{"formula": "Cr₂PtCu", "sg": "#123", "xc": "PET-OMat-S (machine-learned potential)", "bulk modulus B [GPa]": 238}
{"formula": "V₄C₂SnPb", "sg": "#187", "xc": "r2SCAN meta-GGA", "bulk modulus B [GPa]": 144}
{"formula": "InAt", "sg": "#225", "xc": "DFT-LDA", "bulk modulus B [GPa]": 21}
{"formula": "Y2TeS", "sg": "R3m", "xc": "DFT-LDA", "bulk modulus B [GPa]": 91}
{"formula": "BaAuZn₂Pb", "sg": "#107", "xc": "HSE06 hybrid DFT", "bulk modulus B [GPa]": 50}
{"formula": "C₂₃H₁₁F₅Se₂S₂", "sg": "#2", "xc": "rVV10", "bulk modulus B [GPa]": 13}
{"formula": "In₃Al₂Ga₂N₂As₅", "sg": "#8", "xc": "PET-OMat-S (machine-learned potential)", "bulk modulus B [GPa]": 70}
{"formula": "TiPtPb", "sg": "#216", "case": "keeping the HfPtPb lattice", "xc": "DFT (PBEsol)", "bulk modulus B [GPa]": 98}
{"formula": "TaMoCr₂C₂", "sg": "#6", "xc": "SevenNet-l3i5 (machine-learned potential)", "bulk modulus B [GPa]": 260}
{"formula": "AgSbTe2", "sg": "Cmmm", "xc": "SOGGA", "bulk modulus B [GPa]": 67, "measured": "AgSbTe2 (rocksalt (B1), disordered Ag/Sb, Fm-3m): bulk modulus = 45 GPa (powder, 300 K, high-pressure X-ray diffraction)"}
{"formula": "V₅Pt", "sg": "#12", "xc": "r2SCAN meta-GGA", "bulk modulus B [GPa]": 222}
{"formula": "CsRb3Gd4Te8", "sg": "R-3m", "xc": "MACE-MPA-0 (machine-learned potential)", "bulk modulus B [GPa]": 25}